{"compound": "GaSb", "space_group": "F-43m", "system": "on the lattice of InSb", "method": "optB88-vdW", "remark": "doubtful", "polycrystalline longitudinal elastic wave velocity vl [km s⁻¹]": 3.128, "speed of sound (shear waves, polycrystal) [km s⁻¹]": 2.091, "elastic-constant Debye temperature TD [K]": 204.5, "measured": "unstrained GaSb (zincblende, F-43m): Debye temperature 266 K (300 K)"}
{"compound": "cubic MnFeCo6", "space_group": "No. 225", "method": "PET-OMat-S (machine-learned potential)", "polycrystalline longitudinal elastic wave velocity vl [km s⁻¹]": 4.879, "speed of sound (shear waves, polycrystal) [km s⁻¹]": 2.962, "elastic-constant Debye temperature TD [K]": 437.7}
{"compound": "W", "space_group": "Im-3m", "method": "GFN1-xTB (tight binding)", "polycrystalline longitudinal elastic wave velocity vl [km s⁻¹]": 5.111, "speed of sound (shear waves, polycrystal) [km s⁻¹]": 2.761, "elastic-constant Debye temperature TD [K]": 356.3, "measured": "longitudinal speed of sound 5410 m/s, transverse speed of sound 2.89 km/s (ultrasonic), Debye temperature 315 K (calorimetric, fit at T near theta/2)"}
{"compound": "galena (lead sulfide)", "method": "rev-vdW-DF2", "polycrystalline longitudinal elastic wave velocity vl [km s⁻¹]": 3.633, "speed of sound (shear waves, polycrystal) [km s⁻¹]": 2.056, "elastic-constant Debye temperature TD [K]": 228.3, "measured": "longitudinal speed of sound 3.77 km/s (galena, mean value for mineral), transverse speed of sound 1900 m/s (300 K, ultrasonic pulse-echo), Debye temperature 227 K (200 K, calorimetric)"}
{"compound": "B2 MgY", "space_group": "Pm-3m", "method": "CHGNet 0.3.0 (machine-learned potential)", "polycrystalline longitudinal elastic wave velocity vl [km s⁻¹]": 4.159, "speed of sound (shear waves, polycrystal) [km s⁻¹]": 1.616, "elastic-constant Debye temperature TD [K]": 180.7}
{"compound": "cubic rubidium germanium bromide", "method": "PET-OMat-S (machine-learned potential)", "polycrystalline longitudinal elastic wave velocity vl [km s⁻¹]": 3.149, "speed of sound (shear waves, polycrystal) [km s⁻¹]": 1.689, "elastic-constant Debye temperature TD [K]": 172.2}
{"compound": "rhombohedral PtAl", "space_group": "No. 166", "method": "DFT (r2SCAN)", "polycrystalline longitudinal elastic wave velocity vl [km s⁻¹]": 4.703, "speed of sound (shear waves, polycrystal) [km s⁻¹]": 2.240, "elastic-constant Debye temperature TD [K]": 305.6}
{"compound": "cubic barium zirconate", "space_group": "No. 221", "system": "relaxed from Pm-3m", "method": "rigid-ion Morse (force field)", "polycrystalline longitudinal elastic wave velocity vl [km s⁻¹]": 7.170, "speed of sound (shear waves, polycrystal) [km s⁻¹]": 4.096, "elastic-constant Debye temperature TD [K]": 552.2, "measured": "Debye temperature 544 K (from elastic constants, ultrasonic pulse echo)"}